{"compound": "NiAs-type BaO", "space_group": "P63/mmc", "system": "-2% biaxial strain in the (10-10) plane", "method": "r2SCAN meta-GGA", "remark": "without LO-TO splitting", "ω_max(Γ) [cm-1]": 445, "experiment": "unstrained BaO (Fm-3m): highest zone-centre phonon = 146 cm⁻¹ (infrared TO mode)"}
{"compound": "Ba2MnTeO6", "space_group": "Fm-3m", "system": "-0.75% biaxial strain in the (001) plane", "method": "r2SCAN meta-GGA", "remark": "not the ground state; without LO-TO splitting", "ω_max(Γ) [cm-1]": 664}
{"compound": "SrAgIn2Sn", "space_group": "I4mm", "method": "DFT (PBEsol)", "remark": "without LO-TO splitting", "ω_max(Γ) [cm-1]": 176}
{"compound": "GaAlAsN", "space_group": "P3m1", "method": "DFT (PBEsol)", "remark": "without LO-TO splitting", "ω_max(Γ) [cm-1]": 661}
{"compound": "SiGeO4", "space_group": "P1", "system": "at 4 GPa", "method": "MACE-MPA-0 (machine-learned potential)", "remark": "without LO-TO splitting", "ω_max(Γ) [cm-1]": 1082}
{"compound": "In4AlPAs4", "space_group": "Imm2", "system": "+2% uniaxial strain along [100]", "method": "HSE06 hybrid DFT", "remark": "without LO-TO splitting", "ω_max(Γ) [cm-1]": 351}
{"compound": "Zn3Se2Te", "space_group": "Imm2", "system": "-3% biaxial strain in the (001) plane", "method": "DFT (PBEsol)", "remark": "without LO-TO splitting", "ω_max(Γ) [cm-1]": 229}
{"compound": "PbSi3Ge4", "space_group": "Pm", "method": "PET-OMat-S (machine-learned potential)", "remark": "without LO-TO splitting", "ω_max(Γ) [cm-1]": 431}
{"compound": "Ba4GeP", "space_group": "P4/mmm", "system": "+5.4% shear strain between [110] and [001]", "method": "DFT (PBEsol)", "remark": "without LO-TO splitting", "ω_max(Γ) [cm-1]": 191}
{"compound": "Li3EuBi2S6", "space_group": "C2/m", "method": "DFT (PBEsol)", "remark": "without LO-TO splitting", "ω_max(Γ) [cm-1]": 272}
{"compound": "V5Mo2", "space_group": "R-3m", "method": "DFT (PBEsol)", "remark": "without LO-TO splitting", "ω_max(Γ) [cm-1]": 289}
{"compound": "SnO2", "space_group": "I-4", "method": "DFT (PBEsol)", "remark": "without LO-TO splitting", "ω_max(Γ) [cm-1]": 812, "experiment": "SnO2 (rutile, P42/mnm): highest zone-centre phonon = 782 cm⁻¹ (single crystal, B2g, Raman active)"}
{"compound": "Co3Al", "space_group": "Fm-3m", "method": "rev-vdW-DF2", "remark": "without LO-TO splitting", "ω_max(Γ) [cm-1]": 353}
{"compound": "LaPtIn3", "space_group": "I4mm", "system": "+2% biaxial strain in the (001) plane", "method": "HSE06 hybrid DFT", "remark": "without LO-TO splitting", "ω_max(Γ) [cm-1]": 192}
{"compound": "Mg3Zn3Se4Te2", "space_group": "P3m1", "method": "r2SCAN meta-GGA", "remark": "without LO-TO splitting", "ω_max(Γ) [cm-1]": 312}
{"compound": "InAlCl6", "space_group": "C2", "method": "BEEF-vdW", "remark": "without LO-TO splitting", "ω_max(Γ) [cm-1]": 347}
{"compound": "Mg2Al2S3Te2", "space_group": "P-3m1", "system": "at 4.5 GPa", "method": "vdW-DF-cx", "remark": "without LO-TO splitting", "ω_max(Γ) [cm-1]": 585}
{"compound": "NiAl5", "space_group": "C2/m", "method": "PET-OMAD-S (machine-learned potential)", "remark": "without LO-TO splitting", "ω_max(Γ) [cm-1]": 391}
{"compound": "HgCd3Te4", "space_group": "Amm2", "method": "r2SCAN meta-GGA", "remark": "without LO-TO splitting", "ω_max(Γ) [cm-1]": 143}
{"compound": "MnTe2", "space_group": "P63/mmc", "method": "rVV10", "remark": "not the ground state; without LO-TO splitting", "ω_max(Γ) [cm-1]": 213, "experiment": "MnTe2 (Pa-3): highest zone-centre phonon = 183 cm⁻¹ (single crystal, polarised Raman scattering)"}
{"compound": "Ga5AlSb4As2", "space_group": "P3m1", "method": "DFT (PBEsol)", "remark": "without LO-TO splitting", "ω_max(Γ) [cm-1]": 338}
{"compound": "Sn2PbSi", "space_group": "P-6m2", "method": "HSEsol", "remark": "without LO-TO splitting", "ω_max(Γ) [cm-1]": 418}
{"compound": "V6IrNi", "space_group": "Pm-3", "method": "MACE-MPA-0 (machine-learned potential)", "remark": "without LO-TO splitting", "ω_max(Γ) [cm-1]": 204}
{"compound": "Nb2Pd", "space_group": "I4/mcm", "system": "-1.6% biaxial strain in the (001) plane", "method": "HSE06 hybrid DFT", "remark": "without LO-TO splitting", "ω_max(Γ) [cm-1]": 305}